Computed values

Within DFT-PBE, the (11-20) surface of CdGePAs in R3m (4.1 Å film) is found to have a VBM depth below vacuum of 5.47 eV. Within DFT-PBE, the (110) surface of AlSb in F-43m (8.8 Å film) is found to have a VBM depth below vacuum of 4.86 eV. In the lab, it shows an ionisation energy of 5.22 eV ((110) face). The (100) surface of Ti2Cu in I4/mmm (5.8 Å film) was studied in PET-OMat-S (machine-learned potential), where its surface energy equals 1.98 J m-2. CsBrF in I4/mmm, #139 was studied in SevenNet-0 (machine-learned potential), where its cell volume per atom equals 32.5 Å3/atom. RbGeCl3 (rubidium germanium trichloride) in P2_1/m, #11 was studied in DFT (LDA) (remark: doubtful: it includes the strain energy of another functional's geometry), where its heat of formation equals -1.47 eV atom⁻¹. Within DFT-PBE, MoSi2-type Ti2Zn is found to have an average DOS within approximately ±0.4 eV of the Fermi level of 0.919 states/eV per atom. The (010) facet of Ta2NbCN2 in Amm2, #38 (slab thickness = 4.6 Å) was studied in DFT (LDA), where its E_vac − EF equals 4.40 eV. The (0001) facet of ilmenite cadmium metastannate in R-3, #148 (slab thickness = 5.0 Å) was studied in PBE+D3 (remark: doubtful: it includes the strain energy of another functional's geometry), where its surface energy equals 0.85 J m-2. Hf substituting for Ta (3-fold site) in Ta2Nb2C3 in R3m (1 in 8) was studied in DFT (r2SCAN), where its average DOS within approximately ±0.4 eV of the Fermi level equals 0.330 states/eV per atom. N substituting for O (next to 3 Mg and 3 Zn) in MgZnO2 in R-3m (1 in 16) was studied in DFT (LDA) (remark: doubtful), where its total spin magnetic moment of the cell equals 0.989 μB. Within BLYP, the (100) facet of titanium(IV) oxide(B) (slab thickness = 5.8 Å) is found to have an electron affinity of 4.19 eV. Experimentally, TiO2 (phase not stated) has an electron affinity of 3.9 eV. Within MACE-MPA-0 (machine-learned potential), a neutral vacancy on the nitrogen sublattice in Ti2AlN MAX phase (vs. pure elements, 32 atoms/cell) is found to have an energy of formation of 4.35 eV. Within DFT (r2SCAN), a neutral vacancy on the oxygen sublattice (site 2 of 2) in h-tungstic oxide in P6/mmm, #191 (24 atoms per supercell) is found to have an avg. 1NN radial relaxation around the defect (+ outward, − inward) of 0.107 Å and a maximum change in position of a host atom of 0.107 Å. Ge3Sb2Se2STe3 in Cm, #8 was studied in DFT (r2SCAN) (remark: doubtful), where its hole effective mass mh* harmonically averaged over directions equals 0.127 m_0. Within r2SCAN+D3(BJ), the (11-20) facet of ordered ZnSe0.2Te0.8 in R3m, #160 (slab thickness = 8.5 Å) is found to have a calculated E_gap of 2.24 eV. Within SevenNet-0 (machine-learned potential), Li3AgC2O6 in P1, #1 is found to have a Hill-averaged shear modulus GH of 14.70 GPa, an E_VRH of 38.85 GPa, a highest Gamma-point phonon wavenumber of the calculated cell of 1491 cm⁻¹, a Poisson's ratio from the Hill-averaged bulk and shear moduli of 0.322, a longitudinal sound speed in the polycrystalline material of 4.330 km/s and a speed of sound (shear waves, polycrystal) of 2.219 km/s.